[DFT-r2SCAN] hexagonal Zr₃Ag₃Cu₂ (space group P6̄2m): mean atomic volume = 18.2 Å3/atom
[BEEF-vdW] cubic AcSCl (space group F4̄3m): mean atomic volume = 29.8 Å3/atom
[DFT-PBEsol] cubic IrLiIn₂ (space group Fm3̄m): mean atomic volume = 16.7 Å3/atom; vs experiment: volume = 16.88 Å³/atom (diffraction)
[r2SCAN+D3(BJ)-ATM+SOC] FrAu2CuSe2 (space group C2/m), +1% uniaxial strain along [010]: mean atomic volume = 31.0 Å3/atom
[SevenNet-l3i5+D3(BJ) (machine-learned potential)] orthorhombic SiSe₂ (space group Ibam): mean atomic volume = 26.4 Å3/atom; vs experiment: volume = 28.28 Å³/atom (diffraction)
[EAM (force field)] orthorhombic Ta₆NiPt₃ (space group Amm2), +1.5% biaxial strain in the (100) plane: mean atomic volume = 17.0 Å3/atom
[optPBE-vdW] monoclinic ordered AlI₀.₅Br₀.₅ (space group C2/m): mean atomic volume = 37.3 Å3/atom
[DFT-PBEsol] Ta2NbRu2Cu (space group P4mm): mean atomic volume = 15.3 Å3/atom
[DFT-r2SCAN] orthorhombic CaSnO₃ (space group Cmcm), -2% uniaxial strain along [100]: mean atomic volume = 12.0 Å3/atom; vs experiment: unstrained CaSnO3 (Pm-3m): volume = 10.97 Å³/atom (diffraction)
[DFT-r2SCAN] orthorhombic ordered NbNiSi₀.₅Ge₀.₅ (space group Imma): mean atomic volume = 13.9 Å3/atom
[rev-vdW-DF2] 3R-LaCuO₂, -1.2% biaxial strain in the (0001) plane: mean atomic volume = 18.2 Å3/atom; vs experiment: unstrained LaCuO2 (R-3m): volume = 18.10 Å³/atom (diffraction)
[DFT (LDA)] rhombohedral MgSnPAs (space group R3m): mean atomic volume = 26.0 Å3/atom
[DFT-r2SCAN] orthorhombic AgGeNO (space group Pmmn): mean atomic volume = 11.7 Å3/atom
[MACE-MPA-0 (machine-learned potential)] Zn3Al2Te6 (space group R3): mean atomic volume = 31.6 Å3/atom
[DFT-r2SCAN] tetragonal Ba₂FeAuN (space group P4/mmm): mean atomic volume = 25.0 Å3/atom
[MACE-MPA-0 (machine-learned potential)] AuPdCuSn (space group I-4m2): mean atomic volume = 16.7 Å3/atom